{"compound": "WMo3S8 (tungsten molybdenum sulfide)", "space_group": "Imm2", "method": "optB88-vdW", "heat of formation [eV per atom]": -1.09}
{"compound": "cubic SnBaO3", "space_group": "Pm-3m", "system": "input space group Pmmm, No. 47", "method": "DFT (PBEsol)", "polycrystalline shear modulus in the Voigt-Reuss-Hill approximation [GPa]": 96.63, "polycrystalline Young's modulus (Hill) [GPa]": 238.5, "elastic stiffness c11 [GPa]": 283.1, "elastic stiffness c12 [GPa]": 82.69, "elastic stiffness c44 [GPa]": 94.31, "observed": "shear modulus 99.9 GPa (cubic, ceramic, 298 K, about 95% dense), Young's modulus 244 GPa (powder, ultrasonic pulse-echo)"}
{"compound": "VO2 (vanadium oxide)", "space_group": "I4/mmm", "system": "biaxial ε∥ = -1%, (100) plane", "method": "MACE-MPA-0 (machine-learned potential)", "E_strained − E_unstrained [meV per atom]": 0.724, "average of the two in-plane principal stresses (tension taken as positive) [GPa]": -0.443}
{"compound": "PbSi4C2Ge3", "space_group": "R3m", "system": "biaxial ε∥ = +1.2%, (0001) plane", "method": "GFN1-xTB (tight binding)", "DOS near EF (about ±0.2 eV) [states/eV per atom]": 0.213}
{"compound": "Mn-Fe-Ni compound MnFeNi6", "space_group": "P4/mmm", "system": "biaxial ε∥ = -0.75%, (110) plane", "method": "DFT (PBEsol)", "magnetic moment [μ_B/atom]": 1.19}
{"compound": "HgCaGeSb2", "space_group": "P-6m2", "method": "PET-OMAD-S (machine-learned potential)", "heat of formation [eV per atom]": -0.21}
{"compound": "AlGa3B2N6", "space_group": "Cm", "system": "at 12 gigapascals", "method": "PET-OMAD-S (machine-learned potential)", "mean atomic volume [Å³/atom]": 8.9}
{"compound": "CrCdSTe", "space_group": "P3m1", "system": "+1% uniaxial strain along [1-100], other dimensions held", "method": "DFT (PBEsol)", "calculated E_gap [eV]": 0.00}
{"compound": "Ti-Pd-Ag compound Ti2PdAg", "space_group": "Pmm2", "method": "MACE-MPA-0 (machine-learned potential)", "minimum optical phonon frequency ω_min at the Γ point (imaginary modes negative) [cm⁻¹]": 57.78}
{"compound": "BaSrHfNbO6", "space_group": "Pmmm", "method": "SevenNet-0 (machine-learned potential)", "bulk modulus B0 [GPa]": 157}
{"compound": "TaVO5 (tantalum vanadium oxide)", "space_group": "Pm", "system": "with the lattice vectors of TaNbO5", "method": "hybrid DFT (HSE06)", "calculated smallest valence-to-conduction band gap at the same k-point [eV]": 1.867}
{"compound": "marcasite FeTe2", "method": "DFT (PBEsol)", "remark": "doubtful: the gap is so narrow that the bands may be crossed or inverted", "calculated E_gap [eV]": 0.02, "observed": "band gap 0.92 eV (thermal gap)"}